Simulation summary

Within DFT-LDA, Co$_{2}$Ag (#139) is found to have a D(E) averaged from about 0.2 eV below to about 0.2 eV above E$_{F}$ of 0.811 states/eV per atom, an avg. Fermi velocity v$_{F}$ of 3.669 10⁵ m/s, a degree of spin polarisation around E$_{F}$ of -62.46 % and a max. atomic spin moment m$_{s}$ of 1.640 Bohr magnetons.

Within r2SCAN meta-GGA, CePtPO (#129) is found to have a D(E) averaged from about 0.2 eV below to about 0.2 eV above E$_{F}$ of 1.195 states/eV per atom.

NpP (#225) was studied in MS-PBEl, where its formation energy from the elements equals -0.57 eV per atom.

Ca$_{3}$Ni$_{7}$SiGe (#160) was studied in PET-OMat-S (machine-learned potential), where its cell volume per atom equals 15.1 A^3/atom.

Within vdW-DF2, MgAg$_{2}$SnSe$_{4}$ (#121) (-1.5% (110) biaxial strain) is found to have a calculated electronic band gap of 0.00 eV.

EuNi$_{2}$In$_{2}$ (#12) was studied in HSE06 hybrid DFT, where its total magnetic moment per atom equals 1.41 μB per atom.

CrRu$_{3}$ (#221) (+2.4% [001] uniaxial strain) was studied in GGA-PBEsol, where its D(E) averaged from about 0.2 eV below to about 0.2 eV above E$_{F}$ equals 1.075 states/eV per atom, its avg. Fermi velocity v$_{F}$ equals 4.319 10⁵ m/s, its strain energy per atom equals 6.927 meV/atom and its axial stress under uniaxial loading (tensile positive) equals 6.646 GPa.

Within r2SCAN meta-GGA, GaIn3AlN5 (R3m) is found to have a shear sound speed (polycrystalline) of 3.317 km/s and a Debye temperature Θ$_{D}$ from the average sound velocity of 461.8 K.

SnSi4Ge5 (Imm2) was studied in MACE-MPA-0 (machine-learned potential), where its formation energy from the elements equals 0.05 eV per atom.

Within PET-OMat-S (machine-learned potential), NiAu$_{5}$Ga$_{2}$Bi$_{2}$ (#156) (remark: doubtful: it relaxed to a cell whose proportions differ from the given one's by over 8%) is found to have a cell volume per atom of 22.2 A^3/atom.

Within HSE06+D3, In$_{3}$GaTe$_{2}$Se$_{2}$ (#160) (+1.2% (0001) biaxial strain) is found to have a cell volume per atom of 32.3 A^3/atom.

Within r2SCAN meta-GGA, CuAl$_{2}$O$_{4}$ (#227) (-0.5% [111] uniaxial strain) (remark: doubtful: the cells may be in different spin or electronic states, so their differences needn't come from the stated change) is found to have a D(E) averaged from about 0.4 eV below to about 0.4 eV above E$_{F}$ of 0.356 states/eV per atom, a degree of spin polarisation around E$_{F}$ of -92.92 % and a max. atomic spin moment m$_{s}$ of 0.696 Bohr magnetons.

Within PET-OMAD-S (machine-learned potential), ZrIr2Pt (P4/mmm) is found to have a formation energy from the elements of -0.84 eV per atom.

BaPdRhGe2 (F222) was studied in GGA-PBEsol, where its D(E) averaged from about 0.4 eV below to about 0.4 eV above E$_{F}$ equals 0.589 states/eV per atom.

Within rVV10, C$_{5}$H$_{10}$N$_{2}$O$_{5}$ (#15) (P = 1 GPa) is found to have a calculated electronic band gap of 4.58 eV.

Within PBEsol+DMFT, NiZn$_{7}$ (#225) is found to have a largest lasting magnetic moment of any d shell in the paramagnetic regime of 0.022 Bohr magnetons, a largest instantaneous d-shell magnetic moment of 0.882 Bohr magnetons and a quasiparticle mass enhancement factor m*/m$_{b}$ of 1.063.

NaLi2LaBi2 (P-3m1) was studied in optB88-vdW, where its C$_{33}$ equals 63.10 GPa, its C$_{44}$ equals 29.61 GPa, its Poisson's ratio (Voigt–Reuss–Hill average) equals 0.185, its longitudinal sound velocity v$_{l}$ (polycrystalline) equals 3.400 km/s, its shear sound speed (polycrystalline) equals 2.115 km/s and its Debye temperature Θ$_{D}$ from the average sound velocity equals 233.8 K.

Sn3TiTeSe7 (Cm) was studied in mBEEF (remark: doubtful: it includes the strain energy of another functional's geometry), where its formation energy from the elements equals -0.43 eV per atom.

Within r2SCAN meta-GGA, Sr$_{3}$Ni$_{2}$O$_{5}$ (#65) is found to have a D(E) averaged from about 0.2 eV below to about 0.2 eV above E$_{F}$ of 0.403 states/eV per atom and a max. atomic spin moment m$_{s}$ of 0.044 Bohr magnetons.

NbTiIr$_{6}$ (#187) was studied in DFT-LDA, where its D(E) averaged from about 0.2 eV below to about 0.2 eV above E$_{F}$ equals 0.579 states/eV per atom.

Ga$_{6}$NPAs$_{4}$ (#6) was studied in MACE-MPA-0 (machine-learned potential), where its lowest zone-center optical phonon frequency (negative if imaginary) equals 53.34 cm⁻¹.

Au$_{3}$Ni$_{4}$In$_{2}$ (#12) (+1% (001) biaxial strain) was studied in HSE03+SOC, where its calculated electronic band gap equals 0.00 eV.

Tl$_{2}$SnF$_{6}$ (#225) was studied in SevenNet-l3i5 (machine-learned potential), where its Hill shear modulus equals 4.62 GPa, its Young's modulus (Voigt–Reuss–Hill average) equals 12.54 GPa, its C$_{11}$ equals 21.73 GPa, its C$_{12}$ equals 10.85 GPa, its C$_{44}$ equals 4.15 GPa and its Poisson's ratio (Voigt–Reuss–Hill average) equals 0.356.

C$_{40}$H$_{24}$S$_{2}$ (#2) was studied in MN12-SX, where its calculated lowest direct band-gap energy E$_{dir}$ equals 1.255 eV. When C40H24S2 (P-1) is measured, the optical gap is 1.81 eV (film, UV-vis absorption onset).